Calculated properties

* Sr2CuO3 [Immm, No. 71]: HSE06 hybrid DFT ion-clamped dielectric constant 4.17, RI 2.04, Δn 0.333, sub-bandgap reflectance 0.117, electronic polarizability 10.7 Å³ per formula unit
* InOBr [Pmmn, No. 59]: HSE06 hybrid DFT ion-clamped dielectric constant 3.73, RI 1.93, Δn 0.212, sub-bandgap reflectance 0.101, electronic polarizability 7.25 Å³ per formula unit
* LiInMo2O8 [C2/c, No. 15]: r2SCAN meta-GGA ion-clamped dielectric constant 4.61, lattice contribution to the permittivity ε_latt 11.4, RI 2.15, Δn 0.122, sub-bandgap reflectance 0.133, electronic polarizability 17.9 Å³ per formula unit
* Sc7V9O24 [P1, No. 1]: HSE06 hybrid DFT ion-clamped dielectric constant 4.49, RI 2.12, Δn 0.030, sub-bandgap reflectance 0.129, electronic polarizability 56.8 Å³ per formula unit
* AgCO3 [C2/c]: r²SCAN and HSE06 ion-clamped dielectric constant 5.74, lattice contribution to the permittivity ε_latt 5.10, RI 2.40, Δn 1.002, sub-bandgap reflectance 0.169, electronic polarizability 8.53 Å³ per formula unit
* BiTeI [P3m1, No. 156]: HSE06 hybrid DFT ion-clamped dielectric constant 10.2, RI 3.20, Δn 0.776, sub-bandgap reflectance 0.274, electronic polarizability 20.8 Å³ per formula unit; vs experimental value: electronic permittivity = 19 (in the basal plane)
* CaLaGa3S7 [P2_1, No. 4]: HSE06 hybrid DFT ion-clamped dielectric constant 5.02, RI 2.24, Δn 0.053, sub-bandgap reflectance 0.147, electronic polarizability 39.3 Å³ per formula unit
* Ca2(O2)F2 [C2/m, No. 12]: HSE06 hybrid DFT ion-clamped dielectric constant 2.47, RI 1.57, Δn 0.081, sub-bandgap reflectance 0.049, electronic polarizability 6.14 Å³ per formula unit